Simulation summary

Calculations on hexagonal zinc sulfide (ε_biax = +2% in the (0001) plane) with revPBE+D3(BJ) yield a cell volume per atom of 20.3 A^3/atom. Measurements on unstrained ZnS (P63mc) find a volume of 19.81 Å³/atom (diffraction).
With WC, we obtain for wurtzite aluminum nitride (P63mc, No. 186) (ε_biax = -1.2% in the (0001) plane) a cell volume per atom of 10.4 A^3/atom. Experimentally, unstrained AlN (P63mc) has a volume of 10.43 Å³/atom (diffraction).